Computed values

| crystal | symmetry | case | method | remark | result | experimental value |
|---|---|---|---|---|---|---|
| PdNi4Cu3 | P2/c, monoclinic | point defect Au_Cu (site 1 of 2), substitution level 1/12 | r2SCAN+rVV10 | - | DOS within ~0.4 eV of EF 0.849 states/eV per atom; DOS spin polarization near EF -62.19 %; total spin moment per cell 11.43 Bohr magnetons; largest local magnetic moment (spin contribution) 0.776 Bohr magnetons | - |
| ordered In0.5Ga0.5N | Cc, monoclinic | neutral point defect Cu_i, calculated in a cell of 32 atoms | DFT (LDA) | - | calculated widest DOS gap near the Fermi level EF 0.608 eV; calculated energy gap between occupied and unoccupied states 0.000 eV | In0.5Ga0.5N (alloy, wurtzite, P63mc): band gap = 1.75 eV (film, 295 K, optical absorption) |
| RhCu5Al6(010) slab | Cmmm, orthorhombic | 18.9 Å thick | DFT-PBEsol | - | DOS within ~0.2 eV of EF 0.252 states/eV per atom | - |
| CaMnFeSi2(100) slab | I-4m2, tetragonal | 7.7 Å thick | hybrid DFT (HSE06) | doubtful | DOS spin polarization near EF 13.43 % | - |
| scandium tantalate | P2_1/c, monoclinic | point defect N_O (next to 1 Sc and 2 Ta), substitution level 1/24 | vdW-DF | - | total spin moment per cell 1 Bohr magnetons; largest local magnetic moment (spin contribution) 0.733 Bohr magnetons | - |
| GeCu2O4 | C2/c, monoclinic | point defect S_O, substitution level 1/16 | DFT (LDA) | - | calculated energy gap between occupied and unoccupied states 0.000 eV | - |
| Mg2Y3 | P4/mmm | (110) surface, 10.4 Å film | DFT (r2SCAN) | - | average distance from each atom to its closest neighbor 3.260 Å; slab thickness between the outermost nuclei 8.171 Å; shortest interatomic distance d_min 3.214 Å | - |
| Nb3Pd(010) slab | Cmmm, orthorhombic | 8.7 Å thick | TASK | - | E_vac − EF 3.90 eV | - |